DFT results

When TlFe5 (space group P4/mmm) is calculated with PET-OMat-S (machine-learned potential), the B0 is 104 GPa.

When Zr3NbAl2C2 (space group P3m1) is calculated with BEEF-vdW, the ΔEf is -0.65 eV atom⁻¹.

When SnSSe (space group R3m) is calculated with rVV10, the V/N is 24.5 Å³/atom.

We ran rev-vdW-DF2 on CdGeI4 (space group C2/m) and found that its D_calc is 5.342 g/cm³, its average nearest-neighbor distance is 3.016 Å, its lattice parameter a is 15.56 Å, its b-axis lattice constant is 4.259 Å, its c-axis length is 7.346 Å and its conventional-cell β is 117.8 degrees.

When VMg2PN4 (space group Fmm2) is calculated with MACE-MPA-0 (machine-learned potential), the V/N is 11.5 Å³/atom.

When GaSc5Te4 (space group I4/m) (under 0.5 GPa) is calculated with r2SCAN meta-GGA, the calculated band-gap energy is 0.00 eV.

When CdSc2SnO6 (space group R3) (+0.5% uniaxial strain along [0001]) is calculated with r2SCAN meta-GGA, the photon energy at which the absorption coefficient reaches 10 μm⁻¹ is 4.481 eV, the reflectance at 589 nm is 12.79 %, the RI at 589 nm is 2.114, the extinction coefficient k at 589 nm is 0.000, the RI at 193 nm is 2.495 and the extinction coefficient k at 193 nm is 1.317.

When CuCdTa (space group P4/nmm) is calculated with DFT (PBEsol), the V/N is 16.3 Å³/atom.

We ran r2SCAN meta-GGA on LaOs4As12 (space group Im-3) (at 3 GPa) and found that its N(E) within ~0.4 eV of EF is 0.559 states/eV per atom.

When HfMnIrSn (space group F-43m) is calculated with DFT (PBEsol), the B0 is 213 GPa.

When SnTeS4 (space group P-1) ((100) in-plane biaxial strain of +1%) is calculated with rev-vdW-DF2, the harmonic average of the effective mass of holes over crystal directions is 1.110 mₑ, the strain energy is 0.841 meV per atom and the direction-averaged in-plane stress σip (positive for tension) is 0.636 GPa.

When A15 Nb3Sn (space group Pm-3n) (-2% biaxial strain in the (110) plane) is calculated with HSE12s, the V/N is 18.2 Å³/atom. In the lab, unstrained Nb3Sn (Pm-3n) shows a volume of 18.42 Å³/atom (diffraction).

We ran r²SCAN+rVV10 on SnGeO2 (space group P4/nmm) and found that its V/N is 15.4 Å³/atom.

We ran mBEEF on Pd2RhY2LaSi3 (space group Amm2) and found that its V/N is 18.9 Å³/atom.

When AlIn2TeSe2 (space group Cm) ((001) in-plane biaxial strain of -2%) is calculated with r²SCAN+D3(BJ), the harmonic average of the effective mass of holes over crystal directions is 0.344 mₑ, the strain energy is 6.961 meV per atom and the direction-averaged in-plane stress σip (positive for tension) is -1.881 GPa.

When ZnAg4Sc5 (space group P4/mmm) (under uniaxial strain of -4.5% in the [110] direction, other dimensions fixed) is calculated with HSE06 hybrid DFT, the N(E) within ~0.2 eV of EF is 0.553 states/eV per atom and the uniaxial stress (+ tensile, − compressive) is -7.013 GPa.